## tetragonal Ga<sub>4</sub>InCuSe<sub>8</sub> [P-42m]
PET-OMAD-S (machine-learned potential) results
lowest optical phonon at the zone centre (negative if imaginary): 50.64 cm⁻¹
mean lattice thermal conductivity at 300 K: 4.766 W/(m K)
lattice thermal conductivity across the c axis at 300 K: 5.322 W/(m K)
lattice thermal conductivity along the c axis at 300 K: 3.654 W/(m K)
mean lattice thermal conductivity at 300 K with a single isotope of each element: 4.842 W/(m K)

## monoclinic In<sub>4</sub>BAs<sub>3</sub>Sb<sub>2</sub> [Cm]
r²SCAN results
lattice constant a: 14.13 Å
lattice constant b: 4.231 Å
lattice constant c: 10.43 Å
density: 5.692 g/cm³
mean distance to the nearest neighbour: 2.471 Å
β of the conventional cell: 118.6 °

## tetragonal SnSr<sub>4</sub>Te<sub>5</sub> [I4/mmm], +1.5% uniaxial strain along [001]
r²SCAN results
energy relative to the unstrained cell: 2.026 meV/atom
uniaxial stress, positive in tension: 1.142 GPa

## orthorhombic PbGe<sub>2</sub> [Imm2]
MACE-MPA-0 (machine-learned potential) results
remark: without LO-TO splitting
highest zone-center phonon frequency: 211 cm-1

## RbAu [P-6m2]
r²SCAN results
volume: 41.7 Å³/atom
experiment: RbAu (Pm-3m): volume = 34.41 Å³/atom (293 K, diffraction)

## orthorhombic ordered AgIn<sub>0.5</sub>Ga<sub>0.5</sub>O<sub>2</sub> [Pnnm]
GGA-PBEsol results
remark: doubtful
mean lattice thermal conductivity at 300 K: 11.46 W/(m K)
mean lattice thermal conductivity at 300 K with a single isotope of each element: 11.52 W/(m K)

## NaPbIrH6 [P3m1]
GGA-PBEsol results
elastic constant C44: 0.48 GPa

## Ag2HgSnS2Te2 [C2]
MACE-MPA-0 (machine-learned potential) results
bulk modulus: 36 GPa

## cubic AgIrHfSc [F-43m], on the lattice of ScHfIrRh
DFT-LDA results
density of states within about 0.2 eV of the Fermi level: 0.729 states/eV per atom
mean Fermi velocity: 4.103 10⁵ m/s

## Pb2CdSn2S5 [R-3m], +0.75% biaxial strain in the (0001) plane
PET-MAD-S 1.6 (machine-learned potential) results
volume: 24.8 Å³/atom

## tetragonal Na<sub>3</sub>H<sub>2</sub>At [I4/mmm], +1% biaxial strain in the (001) plane
rev-vdW-DF2 results
energy relative to the unstrained cell: 0.736 meV/atom
mean in-plane stress, positive in tension: 0.516 GPa

## Ba3Zn2As4 [C2/m], on the lattice of Ba3Zn2P4
MACE-MPA-0 (machine-learned potential) results
lowest optical phonon at the zone centre (negative if imaginary): 68.58 cm⁻¹

## tetragonal PtZn<sub>2</sub>SrGe [I4mm], on the lattice of SrMg2PtGe
GGA-PBEsol results
resistivity times mean free path, ρλ (along c): 11.36 10⁻¹⁶ Ω m²

## triclinic MoCrTa<sub>4</sub>Ti<sub>4</sub> [P-1], -3.6% biaxial strain in the (001) plane
DFT-LDA results
density of states within about 0.2 eV of the Fermi level: 1.327 states/eV per atom

## triclinic ordered AuSeBr<sub>0.75</sub>Cl<sub>0.25</sub> [P1]
r²SCAN+D3(BJ) results
formation energy: -0.24 eV/atom

## B19 VPt [Pmma]
HISS+SOC results
volume: 13.8 Å³/atom
experiment: VPt (P4/mmm): volume = 14.08 Å³/atom (diffraction)